First-principles data

Calculations on VN (P63mc) with DFT-PBEsol yield a volume of 10 Å³ per atom. Experiment gives VN (Fm-3m) a volume of 8.82 Å³/atom (293 K, diffraction).

Calculations on a 2D sheet of HfSn2S4Se2 (isotropic in-plane strain of -1.2%) with DFT-PBEsol yield a calculated band gap of 0.6 eV.

Calculations on CoCu2 (I4/mmm, tetragonal) (-1% biaxial strain parallel to (110)) with DFT (r2SCAN) yield a net magnetic moment of 0.6 μB per atom.

Calculations on rutile GeO2 (P42/mnm) (+3% biaxial strain in the (001) plane) with DFT-PBEsol yield a calculated band gap of 1.0 eV. As measured, unstrained GeO2 (rutile, P42/mnm) has a band gap of 4.6 eV.

Calculations on Ga4Al2P3As3 (P3m1, trigonal) with GFN1-xTB (tight binding) yield an elastic constant C44 of 23.87 GPa, a Poisson's ratio (Hill average) of 0.272, a Vickers hardness (empirical estimate) of 4.754 GPa, a longitudinal speed of sound in a polycrystal of 5.029 km/s, a transverse speed of sound in a polycrystal of 2.813 km/s and an elastic Debye temperature of 329.6 K.

With DFT-PBE, we obtain for PtSi (Pm-3m) a volume of 15 Å³ per atom. Experimentally, PtSi (Pnma) has a volume of 14.79 Å³/atom (diffraction).

With PBE+D3(BJ), we obtain for ordered W0.5Mo0.5S2 (P-6m2, hexagonal) (uniaxial [11-20] strain of -2%) a hole mass (harmonic mean over directions) of 0.707 m_e, an energy relative to the unstrained cell of 5.436 meV/atom and a uniaxial stress, positive in tension of -4.991 GPa.

With DFT (r2SCAN), we obtain for ordered PbGe0.25Sn0.75 (Cm, monoclinic) a formation energy of 0.1 eV per atom.

Calculations on InSc2AlN4 (I-4m2, tetragonal) with AM05 yield a volume of 11 Å³ per atom.

Calculations on CuBiTe2 (P-4m2, tetragonal) with PBE+D3(BJ) yield a formation energy of 0.2 eV per atom. In experiments on CuBiTe2 (phase not stated), the formation enthalpy is -0.159 eV/atom (298 K, EMF).

With DFT-PBEsol, we obtain for TaRuSi (Ima2, orthorhombic) (under biaxial strain of +2% in the (001) plane, other dimensions fixed) a density of states within about 0.4 eV of the Fermi level of 0.708 states/eV per atom, an energy relative to the unstrained cell of 18.96 meV/atom and a mean in-plane stress, positive in tension of 10.34 GPa.

Calculations on In7As3Sb4 (Cm, monoclinic) with DFT-PBEsol yield a volume of 32 Å³ per atom.

With DFT (LDA), we obtain for ordered MgS0.5Se0.5 (F-43m, cubic) a volume of 24 Å³ per atom.

Calculations on Ga2MnGeTe5 (P3m1, trigonal) with rev-vdW-DF2 yield a density of 6.306 g/cm³, a mean distance to the nearest neighbour of 2.753 Å, a lattice constant a of 4.043 Å, a lattice constant c of 16.84 Å and a mean distance from the Ga site to its 6 nearest neighbours of 2.960 Å.

With DFT (LDA), we obtain for ordered Sn0.5Si0.5O2 (P21/c, monoclinic) (uniaxial [100] strain of +2%, laterally clamped) a hole mass (harmonic mean over directions) of 1.485 m_e, an energy relative to the unstrained cell of 4.305 meV/atom and a uniaxial stress, positive in tension of 6.989 GPa.

Calculations on SrSi2 (P4132, cubic) with optB88-vdW (remark: without LO-TO splitting) yield a highest zone-center phonon frequency of 399 cm⁻¹.

Calculations on CdSnSbBi (Pmm2, orthorhombic) (-3% biaxial strain parallel to (100)) with DFT (r2SCAN) yield a density of states within about 0.2 eV of the Fermi level of 0.417 states/eV per atom and a mean Fermi velocity of 7.245 10⁵ m/s.

With DFT (LDA), we obtain for SnZnO2 (Aem2) (remark: doubtful: it includes the strain energy of another functional's geometry) a formation energy of -1.4 eV per atom.

Calculations on a 2D sheet of ZrSnTe4 (isotropic in-plane strain of -1%) with DFT-PBEsol (remark: doubtful) yield a density of states within about 0.2 eV of the Fermi level of 0.353 states/eV per atom.

With DFT-PBEsol, we obtain for CdHgZn6S8 (P3m1, trigonal) (+4.5% shear deformation between [11-20] and [1-100]) a mean electron effective mass of 0.15 electron masses.

With DFT-PBE, we obtain for AuAlS2 (P63/mmc, hexagonal) a mean electron effective mass of 0.30 electron masses.

Calculations on LiCuS (P63/mmc, hexagonal) (+3% biaxial strain parallel to (0001)) with DFT-PBE yield a lattice constant a of 3.994 Å, a lattice constant c of 6.781 Å, a density of 3.635 g/cm³, a mean distance to the nearest neighbour of 2.491 Å, a shortest distance from S to its first shell of neighbours of 2.306 Å and a longest distance from S to its first shell of neighbours of 2.306 Å.

Calculations on Na2LiSbO4 (P-6m2, hexagonal) (-1% biaxial strain parallel to (0001)) with DFT-PBE yield a calculated band gap of 0.0 eV.

Calculations on K2HgO2 (I4/mmm, tetragonal) (-3% biaxial strain parallel to (110)) with CHGNet 0.3.0 (machine-learned potential) yield an energy relative to the unstrained cell of 9.479 meV/atom and a mean in-plane stress, positive in tension of -2.329 GPa.

Calculations on Ni3O4 (Fd-3m, cubic) (under biaxial strain of +3% in the (001) plane, other dimensions fixed) with DFT-PBEsol yield a lowest optical phonon at the zone centre (negative if imaginary) of 157.8 cm⁻¹.

With DFT-PBE, we obtain for ordered In0.75Al0.25N (P3m1, trigonal) a lattice constant a of 3.462 Å, a lattice constant c of 11.31 Å, a density of 6.044 g/cm³ and a mean distance to the nearest neighbour of 2.070 Å.

Calculations on CrSb (P63/mmc, hexagonal) (in the CrAs lattice) with DFT-PBE (remark: doubtful) yield a mean Fermi velocity of 3.357 10⁵ m/s.

Calculations on EuBaHfTiO6 (F-43m, cubic) (-1% biaxial strain parallel to (001)) with CHGNet 0.3.0+D3(BJ) (machine-learned potential) yield an energy relative to the unstrained cell of 2.635 meV/atom and a mean in-plane stress, positive in tension of -3.281 GPa.

Calculations on FeNbS4 (P-6m2, hexagonal) with rVV10 yield a density of states within about 0.2 eV of the Fermi level of 0.707 states/eV per atom, a spin polarisation near the Fermi level of -22.75 %, a largest spin moment on one atom of 1.635 μB, a shear modulus (Hill average) of 19.68 GPa, a Young's modulus (Hill average) of 52.26 GPa and an elastic constant C11 of 146.8 GPa.

With DFT-PBE, we obtain for TiWO5 (Amm2, orthorhombic) (+2.4% biaxial strain parallel to (001)) (remark: doubtful) a density of states within about 0.2 eV of the Fermi level of 0.082 states/eV per atom.

Calculations on In2GaAlN4 (Cm, monoclinic) (+0.8% biaxial strain parallel to (001)) with DFT-PBEsol yield a mean electron effective mass of 0.11 electron masses.

Calculations on L12 Fe3Ge with DFT (r2SCAN) (remark: doubtful: it includes the strain energy of another functional's geometry) yield a formation energy of -0.1 eV per atom.